PBEsol gives CrFe₅In₂ (space group No. 139) (remark: without LO-TO splitting) an ω_max(Γ) of 273 cm^-1.
MACE-MPA-0 (machine-learned potential) gives Nb₃CrC₃ (space group No. 160) a bulk modulus B_0 of 302 GPa.
r2SCAN predicts that Ni₇Mg (space group No. 225) (remark: doubtful) has a bulk modulus B_0 of 180 GPa.
HSE06 predicts that Co6In5Al (space group Cmmm) has a DOS near E_F (about ±0.4 eV) of 0.261 states/eV per atom, a spin polarisation near the Fermi level of -24.45 % and a maximum local spin moment of 1.526 Bohr magnetons.
HSE06 gives Hf3Pt2PdAl3 (space group P-62m) a theoretical band gap of 0.0 eV.
PBEsol gives Pd₅Ag₂As (space group No. 139) (-2.25% biaxial strain in the (110) plane) a theoretical band gap of 0.0 eV.
rVV10 predicts that AlSe (aluminum monoselenide) (space group No. 186) (on the lattice of GaSe) has a VRH shear modulus G of 19.05 GPa, a Hill-averaged Young's modulus of 48.18 GPa, an elastic stiffness coefficient c11 of 85.64 GPa, an elastic stiffness coefficient c12 of 24.38 GPa and an elastic stiffness coefficient c13 of 14.19 GPa.
PBEsol predicts that RaCaScBiO₆ (space group No. 216) has a theoretical E_g^dir of 1.981 eV.
r²SCAN+rVV10 predicts that B₂PN (space group No. 35) (Pmm2 order with 67% unlike pairs) has an energy difference ΔE with respect to the Amm2 ordered configuration of 13.90 meV per atom.
LDA gives HgMn₃Se₃Te (space group No. 156) (spins alternating (11-20) planes) a maximum local spin moment of 4.596 Bohr magnetons.
r2SCAN predicts that Ta₂Al (space group No. 139) has a DOS near E_F (about ±0.2 eV) of 0.882 states/eV per atom and an avg. Fermi velocity v_F of 3.258 10⁵ m/s.
PBEsol gives Pb4Zn2Se5Te (space group P-3m1) a theoretical band gap of 0.0 eV.
r2SCAN gives Ti₂Fe₂RhPdAl₂ (space group No. 115) (remark: doubtful) an average volume per atom of 13 Å³ per atom.
HSE06 gives Al₃B₂P₃As₂ (space group No. 160) (remark: doubtful: it includes the strain energy of another functional's geometry) an E_form of -0.3 eV atom⁻¹.
r2SCAN predicts that Cl (chlorine) (space group No. 64) has a theoretical E_g^dir of 2.641 eV.
SevenNet-l3i5 (machine-learned potential) predicts that Sr2Mg2ZnAu3Al4 (space group Cm) (remark: without LO-TO splitting) has an ω_max(Γ) of 264 cm^-1.
HSE12 predicts that Sn₄N₂TeSe (space group No. 187) has an average volume per atom of 20 Å³ per atom.
HSE06+BSE predicts that AgBGeS₄ (space group No. 82) has a reflectivity R(λ = 589 nm) of 22.93 % and an optical constant n at 589 nm of 2.838.
r2SCAN predicts that Mn₃As (space group No. 63) (remark: not the ground state) has an a of 3.876 Å, a cell length b of 17.17 Å, a c lattice constant of 3.793 Å, a calculated density of 6.307 g/cm^3 and an average nearest-neighbor distance of 2.612 Å. Measurements on Mn3As (Cmcm) find a = 3.788 Å (diffraction cell quoted from ICSD 40437, on the paper's own axes).
HSE06 predicts that α-niobium dioxide (space group No. 88) (+0.5% biaxial strain in the (001) plane) has a theoretical band gap of 1.4 eV. As measured, unstrained NbO2 (I41/a) has a band gap of 0.88 eV.
HSE06 gives K2NaGeOF5 (space group I4mm) (+1.5% biaxial strain in the (110) plane) a theoretical band gap of 5.3 eV.
HSE06 gives C₁₃H₁₁Br₂N₂Sb (space group No. 8) an average volume per atom of 15 Å³ per atom. As measured, it has a volume of 12.23 Å³/atom (120 K, diffraction).
HSE06 gives M-niobium pentoxide (+1% uniaxial strain along [110]) an electron effective mass of 0.53 m_e. Measurements on Nb2O5 (α) find an electron mass of 4 m_e (oxygen-deficient, n-type, Seebeck effect).
rVV10 predicts that Kr (krypton) (space group No. 194) has an average volume per atom of 42 Å³ per atom.